formula	space group	system	functional	remark	result	expt.
As2O2S	C2/c, No. 15	-	GGA-PBEsol	-	total (electronic + ionic) dielectric constant 17	-
AsCs4Na2P	P-6m2, No. 187	-	HSE06 hybrid DFT	doubtful: it relaxed to a cell whose proportions differ from the given one's by over 8%	calculated direct band gap 0.764 eV	-
I6Mg2Zn	C2/m, No. 12	in the unit cell of Mg2CdI6	HSE06+D3	-	calculated direct band gap 3.555 eV	-
CdO2Sr	Pnma, No. 62	in the unit cell of SrZnO2	r2SCAN meta-GGA	-	total (electronic + ionic) dielectric constant 12	-
In4LuS8Sc	C2/m, No. 12	-3% (010) biaxial strain	HSE06 hybrid DFT	-	average volume per atom 23 A^3/atom	-
MgRu2ZnGa2	P-3m1	-	PET-MAD-S 1.6 (machine-learned potential)	-	average volume per atom 14 A^3/atom	-
In2PdRh	P4/mmm, No. 123	-	GGA-PBEsol	without LO-TO splitting	top zone-centre optical mode 173 cm-1	-
Cd5PbS6	R3, No. 146	in the unit cell of PbCd5Se6	r2SCAN meta-GGA	without LO-TO splitting	top zone-centre optical mode 255 cm-1	-
AlC2Nb4Si	P-6m2, No. 187	-	GGA-PBEsol	-	average volume per atom 14 A^3/atom	-
HfTiZn	P4/nmm	-	MACE-MPA-0 (machine-learned potential)	-	average volume per atom 18 A^3/atom	-
As4CuZr2	P-4m2, No. 115	+1.5% (001) biaxial strain	r2SCAN meta-GGA	-	electronic DOS in a window of about ±0.2 eV centered on the Fermi energy 0.217 states/eV per atom; strain energy 3.962 meV atom⁻¹; mean in-plane stress (negative in compression) 2.315 GPa	-
TiAg	P-6m2	3 + 3 superlattice	r2SCAN meta-GGA	-	basal-plane resistivity due to electron-phonon scattering at 300 K 53.18 μΩ·cm; c-axis electron-phonon resistivity at 300 K 211.9 μΩ·cm; electron-phonon mass enhancement parameter λ 0.594; electronic mean free path at T = 300 K 3.368 nm	-
Ag4Mg3Sc	P4/mmm, No. 123	-	r²SCAN+D3(BJ)-ATM	-	E_f -0.2 eV per atom	-
CsLiSnBr4Cl2	C2	-	PBEsol+D3(BJ)	-	alloy formation enthalpy from the P312 parent compounds CsLiSnCl6 and CsLiSnBr6 -1.457 meV atom⁻¹	-
BaPdZn3	I4mm, No. 107	-	r²SCAN-L	-	average volume per atom 22 A^3/atom	-
CdInPSe	R3m	on the lattice of CdInPS	PBE0	-	calculated direct band gap 2.049 eV	-
CrHf4	I4/m, No. 87	-	PET-OMat-S (machine-learned potential)	-	Voigt–Reuss–Hill shear modulus 25.03 GPa; modulus of elasticity (Hill average) 69.28 GPa; single-crystal elastic constant C11 137.0 GPa; single-crystal elastic constant C12 76.83 GPa; single-crystal elastic constant C13 78.54 GPa; single-crystal elastic constant C33 152.2 GPa	-
BeCa3O4	I-42m, No. 121	-	HISS	-	calculated direct band gap 6.333 eV	-
stannite-type Cu2GeHgS4	-	ε_biax = +1% in the (110) plane, all other strains zero	HSE06 hybrid DFT	-	calculated band gap 1.1 eV	unstrained Cu2GeHgS4 (high-temperature orthorhombic, Pmn21): band gap 1.6 eV
B2CuPtRh4Sc2	I4/mmm, No. 139	-	r²SCAN+SOC	-	average volume per atom 14 A^3/atom	-
CsCl-type FH4N	-	-	DFT-LDA	without LO-TO splitting	top zone-centre optical mode 2981 cm-1	FH4N (P63mc): highest zone-centre phonon 2876 cm⁻¹ (powder, Raman spectroscopy)
AsGaIn2Sb2	P-4m2, No. 115	under 4 GPa	r2SCAN meta-GGA	-	ΔV/V0 -6.602 %	-
In2GaAlP3Sb	Cm	+2% biaxial strain in the (001) plane	mBJ	-	calculated direct band gap 1.030 eV	-
Co2CsP2	I4/mmm, No. 139	-	BLYP	-	lowest zone-center optical phonon frequency (negative if imaginary) 62.49 cm-1	-